Simulation summary

| Formula | Symmetry | Case | Method | Volume [Å^3/atom] | experiment |
|---|---|---|---|---|---|
| Ti3Mg2 | R-3m | -2.4% biaxial strain in the (0001) plane | MACE-MPA-0 (machine-learned potential) | 18 | - |
| rock-salt GeTe | - | - | LAK | 28 | volume 27.27 Å³/atom (diffraction) |